Calculated properties

B20 NiSi, +1.5% strain applied along the [110] axis | AM05 | density of states within about 0.2 eV of the Fermi level: 0.323 states/eV per atom | energy relative to the unstrained cell: 1.234 meV/atom | uniaxial stress, positive in tension: 2.034 GPa
SnSi$_{3}$O$_{8}$ (space group C2, #5), (001) biaxial strain, ε = +3% | rigid-ion Morse (force field) | energy relative to the unstrained cell: 2.415 meV/atom | mean in-plane stress, positive in tension: 0.759 GPa
B2 TiPd (space group Pm-3m) | GGA-PBEsol (remark: doubtful: the cell is unstable against strain in DFT) | elastic constant C11: 148.1 GPa | elastic constant C12: 182.3 GPa | elastic constant C44: 51.68 GPa
OsCoSb$_{4}$ (space group P2/m, #10) | DFT-LDA | lattice constant a: 5.741 Å | lattice constant b: 3.243 Å | lattice constant c: 6.490 Å | density: 10.12 g/cm³ | mean distance to the nearest neighbour: 2.523 Å | β of the conventional cell: 90.31 °
InGa$_{2}$P$_{3}$ (space group P3m1, #156), at 8 GPa | GGA-PBEsol | computed band gap: 1.16 eV
Ge$_{4}$SSe$_{2}$Te (space group Pm, #6), -3% strain applied along the [010] axis | rev-vdW-DF2 | longest distance from Se to its first shell of neighbours: 2.616 Å | mean transverse strain: 1.370 %
Sb$_{3}$B$_{5}$N$_{8}$ (space group P3m1, #156) | PBE+D2 | density of states within about 0.4 eV of the Fermi level: 0.076 states/eV per atom
nevskite (BiSe), (0001) biaxial strain, ε = -0.8% | PBE+D3(BJ) | volume: 28.8 Å³/atom; vs experiment: unstrained BiSe (Fm-3m): volume 26.87 Å³/atom (diffraction)
BiRuFe2O6 (space group R3), at 5 GPa | GGA-PBEsol (remark: not the ground state) | density of states within about 0.2 eV of the Fermi level: 0.618 states/eV per atom | spin polarisation near the Fermi level: -68.20 % | largest spin moment on one atom: 3.471 μB
InGa$_{2}$PAs$_{2}$ (space group P3m1, #156), +2% strain applied along the [11$\bar{2}$0] axis | PET-OMat-S (machine-learned potential) | energy relative to the unstrained cell: 2.433 meV/atom | uniaxial stress, positive in tension: 1.593 GPa
La$_{2}$CrFeO$_{6}$ (space group P4/mmm, #123) | vdW-DF-cx (remark: not the ground state) | density of states within about 0.2 eV of the Fermi level: 0.435 states/eV per atom | spin polarisation near the Fermi level: 7.40 % | largest spin moment on one atom: 2.738 μB
Na$_{2}$Cd$_{3}$Se$_{4}$ (space group P$\bar{4}$3m, #215) | GGA-PBEsol | volume: 27.8 Å³/atom
ZnS (space group P6$_{3}$mc, #186), pressure 12 GPa, wurtzite (B4) input structure | GGA-PBEsol | computed smallest direct gap: 2.679 eV; vs experiment: ZnS (2H, P63mc) at ambient pressure: band gap 3.91 eV (2 K, gap at Gamma)
FeNi2 (space group I4/mmm) | GGA-PBEsol (remark: without LO-TO splitting) | highest zone-center phonon frequency: 297 cm-1
MgIr$_{2}$O$_{4}$ (space group Fd$\bar{3}$m, #227), (001) biaxial strain, ε = +2% | PET-OMAD-S (machine-learned potential) | lowest optical phonon at the zone centre (negative if imaginary): 120.3 cm⁻¹
cubic SrHfO$_{3}$ (space group Pm$\bar{3}$m, #221) | GGA-PBEsol | shear modulus (Hill average): 104.5 GPa | Young's modulus (Hill average): 261.3 GPa | elastic constant C11: 369.3 GPa | elastic constant C12: 76.61 GPa | elastic constant C44: 83.24 GPa; vs experiment: SrHfO3 (orthorhombic perovskite, Pnma): shear modulus 87.9 GPa (ceramic, 298 K, 91% dense, ultrasonic pulse-echo); SrHfO3 (perovskite, Pnma): Young's modulus 220 GPa (polycrystal, 91% dense)